- WTiAg2O6 (R3): DFT-PBEsol (remark: doubtful) mean electron effective mass 1.36 electron masses
- beta-Sn3N4: PBE+D3 mean electron effective mass 0.10 electron masses
- PtReS4 (P2/m): DFT (LDA) (remark: without LO-TO splitting) highest zone-center phonon frequency 389 cm⁻¹
- Co3MnLi4O8 (R-3m), biaxially strained by -3% in the (0001) plane: DFT-PBEsol net magnetic moment 0.13 μB per atom
- TiWO4 (Pmn2_1), under an applied pressure of 8 GPa: LDA (VWN) density of states within about 0.4 eV of the Fermi level 0.402 states/eV per atom
- TiZrH2 (Pmmm), ε_biax = +2% in the (010) plane, all other strains zero: DFT-PBEsol density of states within about 0.2 eV of the Fermi level 0.588 states/eV per atom, mean Fermi velocity 2.765 10⁵ m/s, energy relative to the unstrained cell 8.347 meV/atom, mean in-plane stress, positive in tension 5.656 GPa
- CaMnSi (P4/nmm), -0.75% uniaxial strain along [001]: DFT (LDA) density of states within about 0.2 eV of the Fermi level 0.768 states/eV per atom, spin polarisation near the Fermi level -5.43 %, largest spin moment on one atom 1.870 μB [expt.: unstrained CaMnSi (P4/nmm): ordered moment 3.3 μB (for Mn, roughly, by neutron diffraction)]
- NbSe2 (R-3m): PBE+D3(BJ) density 6.515 g/cm³, mean distance to the nearest neighbour 2.597 Å, lattice constant a 3.416 Å, lattice constant c 18.98 Å, mean distance from the Se site to its 3 nearest neighbours 2.597 Å [expt.: NbSe2 (hexagonal, P63/mmc): density 6.3 g/cm³ (298 K)]
- PdAgKBr4 (Pmmm): PBE0@PBE theoretical band gap 2.84 eV
- Co2LaGe2 (I4/mmm): PET-OMat-S (machine-learned potential) volume 17.3 Å³ per atom
- Tl2NiSnTe4 (I-42m): revPBE (remark: doubtful: it includes the strain energy of another functional's geometry) formation energy -0.07 eV per atom
- InSbSeTe2 (Cm): rev-vdW-DF2 (remark: doubtful: it includes the strain energy of another functional's geometry) formation energy -0.22 eV per atom